| formula | space group | case | theory | remark | result | lab value |
|---|---|---|---|---|---|---|
| InCrFCl2 | P4/mmm, no. 123 | - | vdW-DF2 | - | calculated band gap 0.00 eV | - |
| NbPt2 | Immm, no. 71 | - | rMS-RPBEl | doubtful: it includes the strain energy of another functional's geometry | formation energy -0.77 eV per atom | - |
| Hf3Nb3Sn2 | R-3, no. 148 | 2/2 superlattice | PET-OMat-S (machine-learned potential) | - | bulk modulus 115 GPa | - |
| TaCo2 | Fd-3m, no. 227 | - | AM05 | doubtful: it includes the strain energy of another functional's geometry | formation energy -0.30 eV per atom | - |
| CdBr2 (cadmium bromide) | - | ultrathin sheet, bilayer, parallel stacking, Br above subsurface Br | LDA | - | electron affinity 4.28 eV | - |
| IrCo4 | I4/m, no. 87 | - | WC | - | net magnetic moment 0.95 μB per atom | - |
| NbMoIr2Co4 | C2, no. 5 | 2/2 superlattice | BEEF-vdW | - | calculated band gap 0.00 eV | - |
| Sn3Pb3S2Te4 | Pm, no. 6 | - | HSE06 | - | formation energy -0.38 eV per atom | - |
| MgZnS2 | P3m1, no. 156 | 3/3 superlattice | CHGNet 0.3.0 (machine-learned potential) | - | bulk modulus 58 GPa | - |
| ScCo2Al2 | I4/mmm, no. 139 | - | TASK | - | density of states within about 0.4 eV of the Fermi level 0.535 states/eV per atom | - |
| NbSeS | R3m, no. 160 | 2/2 superlattice | HSE12 | - | calculated band gap 0.00 eV | - |
| Hf2TaNbCr8 | P-4m2, no. 115 | 1/1 superlattice | MACE-MPA-0 (machine-learned potential) | - | shear modulus (Hill average) 70.78 GPa; Young's modulus (Hill average) 190.2 GPa; Poisson's ratio (Hill average) 0.344; longitudinal speed of sound in a polycrystal 5.467 km/s; transverse speed of sound in a polycrystal 2.667 km/s; elastic Debye temperature 365.3 K | - |
| Au3GaTe2Se2 | Cm, no. 8 | 2/2 superlattice | GGA-PBEsol | - | density of states within about 0.4 eV of the Fermi level 0.489 states/eV per atom | - |
| RhAl2Cu2 | P4/m | 1 + 1 superlattice | BEEF-vdW | - | volume 13.5 Å³ per atom | - |
| K2ZnCdF6 | P4/mmm, no. 123 | 1/1 superlattice | BLYP+D3(BJ) | doubtful: it includes the strain energy of another functional's geometry | formation energy -2.71 eV per atom | - |
| KNaNb2O6 (KNN) | P4mm, no. 99 | 2/2 superlattice | HSE06 | - | onset of strong absorption (10 per μm) 4.174 eV; reflectance at 589 nm 12.88 %; refractive index at 589 nm 2.120; extinction coefficient at 589 nm 0.000; refractive index at 193 nm 2.463; extinction coefficient at 193 nm 1.188 | Na0.5K0.5NbO3 (alloy, Amm2): refractive index 2.247 (film, at 670 nm, in the basal plane, 298 K, waveguide refractometry) |
| YScN2 | P4/mmm | 1 + 1 superlattice | WC | - | bulk modulus 186 GPa | - |
| post-perovskite magnesium metagermanate | Cmcm, no. 63 | - | DD-PBE0 | - | calculated band gap 5.63 eV | MgGeO3 (Pbca): optical gap 5.68 eV (polycrystal, 295 K, diffuse reflectance) |
| MnCoFe2 | P4/mmm, no. 123 | 3/3 superlattice | PET-OMat-S (machine-learned potential) | - | volume 11.3 Å³ per atom | - |
| FeCo2Ni2 | P4/m, no. 83 | 1/1 superlattice | GGA-PBEsol | - | net magnetic moment 1.41 μB per atom | - |
| Ni4In3Sn3 | P2/c, no. 13 | 2/2 superlattice | BLYP | - | density of states within about 0.4 eV of the Fermi level 0.417 states/eV per atom | - |
| TiMoCN | P-3m1, no. 164 | - | GGA-PBEsol | - | volume 10.0 Å³ per atom | - |
| CaWO4 | I41/a | - | HSE06 | - | formation energy -2.67 eV per atom | formation enthalpy -2.8419 eV/atom (scheelite, 298.15 K) |
| RbKCu2C4 | Pmmm, no. 47 | 2/2 superlattice | HSE06 | - | onset of strong absorption (10 per μm) 3.621 eV; reflectance at 589 nm 8.682 %; refractive index at 589 nm 1.835; extinction coefficient at 589 nm 0.000; refractive index at 193 nm 1.370; extinction coefficient at 193 nm 0.523 | - |
| LaCoInGaBi | Pmmm, no. 47 | 1/1 superlattice | PBEsol+DMFT | - | largest lasting moment of a d shell in the paramagnet 0.141 μB; largest instantaneous moment of a d shell 1.333 μB; mass enhancement of the quasiparticles 1.129 | - |
| Li3AgH4S4 | P2, no. 3 | - | GGA-PBEsol | - | bulk modulus 25 GPa | - |
| Ta4CoNi | Cmme | 1 + 1 superlattice | SCAN+rVV10 | - | reflectance at 589 nm 58.97 %; refractive index at 589 nm 3.489; extinction coefficient at 589 nm 3.723; refractive index at 193 nm 1.824; extinction coefficient at 193 nm 2.549 | - |
| orthorhombic perovskite potassium niobate | - | - | SevenNet-l3i5 (machine-learned potential) | - | volume 13.7 Å³ per atom | volume 12.94 Å³/atom (diffraction) |
| FeCoC | P2/m | 1 + 1 superlattice | vdW-DF | - | density of states within about 0.4 eV of the Fermi level 0.953 states/eV per atom; spin polarisation near the Fermi level -37.51 %; largest spin moment on one atom 1.478 μB | - |
| Mn3Fe3Co2 | P2_1/m, no. 11 | 2/2 superlattice | r²SCAN | doubtful: the average over energy may be far from the value at the Fermi level itself, and can even change the other way | density of states within about 0.4 eV of the Fermi level 1.126 states/eV per atom | - |
| TiTaRe2Mo2 | Imm2 | 1 + 1 superlattice | GGA-PBEsol | - | volume 16.3 Å³ per atom | - |
| CrMnAs2 | Pmn2_1, no. 31 | - | SevenNet-0 (machine-learned potential) | - | volume 14.6 Å³ per atom | - |